First-principles data

When V3(PO4)2 (P4332) is calculated with r2SCAN+U, the average volume per atom is 10.4 Å³/atom. We ran DFT-HSE06 on the scandium carbide Sc$_{4}$C$_{3}$ (I-43d, No. 220) and found that its average volume per atom is 13.3 Å³/atom. When Ge2MoN4 (Imma) is calculated with DFT-r2SCAN, the average volume per atom is 10.5 Å³/atom. We ran DFT-r2SCAN on NaSiBO4 (Pca21) and found that its average volume per atom is 10.6 Å³/atom. In the lab, NaSiBO4 (P63) shows a volume of 10.25 Å³/atom (diffraction).